With LDA, we obtain for In₆ClBr₅ (C2/m) a computed minimum direct band gap of 0.891 eV.

Calculations on Mg₃Sr (P6₃/mmc) (biaxial ε∥ = +1.5%, (0001) plane) with r2SCAN yield a lattice constant a of 7.359 Å, a lattice parameter c of 5.247 Å, a crystal density of 2.167 g cm⁻³, an average nearest-neighbour interatomic distance of 3.286 Å, a min. Mg–1NN distance of 3.195 Å and a maximum distance from Mg to its first-shell neighbors of 4.163 Å.

Calculations on H₂MnFeO₄ (Pmc2₁) (under 4 GPa pressure) with WC yield a computed energy gap of 0.00 eV.

Calculations on SrLaGaO4 (I4mm) (-1% biaxial strain in the (100) plane) with HSE06@PBE yield a computed minimum direct band gap of 5.471 eV.

Calculations on Ru₄SiPd (P-6m2) with SevenNet-l3i5 (machine-learned potential) yield a mean atomic volume of 14.0 A^3/atom.

With PET-MAD-S 1.6+D3(BJ) (machine-learned potential), we obtain for Cs₂GeF₆ (Fm-3m) a mean atomic volume of 19.7 A^3/atom. Experiment gives Cs2GeF6 (Fm-3m) a volume of 20.18 Å³/atom (diffraction).

Calculations on B2 ZnY with PBEsol yield a C44 of 47.07 GPa, a Poisson's ratio (Voigt–Reuss–Hill average) of 0.277, a longitudinal sound velocity vl (polycrystalline) of 4.381 km s⁻¹, a polycrystalline shear wave velocity of 2.434 km s⁻¹ and a Debye temperature from elastic constants of 288.8 K. In the lab, it shows a C44 of 47.3 GPa (single crystal, single-crystal measurement) and a Debye temperature of 306.8 K (single crystal, from elastic constants, single-crystal elastic constants).

With r2SCAN, we obtain for CdS (P3m1) (biaxial ε∥ = -1.5%, (0001) plane) an electron effective mass of 0.15 m0. In experiments on unstrained CdS (P63mc), the electron mass is 0.21 m_e (average weighted mass).

With PBE, we obtain for α-CdSO₄ (biaxial ε∥ = +2%, (100) plane) a mean atomic volume of 13.4 A^3/atom. Experiment gives unstrained CdSO4 (Pmn21) a volume of 12.12 Å³/atom (diffraction).

With r2SCAN, we obtain for Al₃GaN₄ (P-4m2) a computed minimum direct band gap of 3.938 eV. Experiment gives Al0.75Ga0.25N (alloy, wurtzite, P63mc) a band gap of 5.25 eV (film, 300 K, deep-UV photoluminescence).

Calculations on Sn₃CuO₄ (P4mm) (biaxial ε∥ = +2%, (001) plane) with vdW-DF-cx yield a mean atomic volume of 16.7 A^3/atom.

Calculations on Sc₂YLuO₆ (P4/mmm) with r2SCAN (remark: doubtful) yield a mh* (harmonic average over directions) of 0.893 m0.

Calculations on WTiSSe3 (P3m1) with GFN1-xTB (tight binding) yield a B0 of 53 GPa.

With rev-vdW-DF2, we obtain for MoTaS₃Se (P3m1) a density of electronic states g(E) within roughly 0.2 eV on either side of the Fermi level of 0.416 states/eV per atom.

Calculations on NbTaS4 (P2/m) (at 1 GPa) with PBE+D3(BJ) yield a mean atomic volume of 18.0 A^3/atom.

With optB88-vdW, we obtain for InGaO3 (R32) (-1.5% biaxial strain in the (11-20) plane, other dimensions held) (remark: doubtful) a mh* (harmonic average over directions) of 2.415 m0.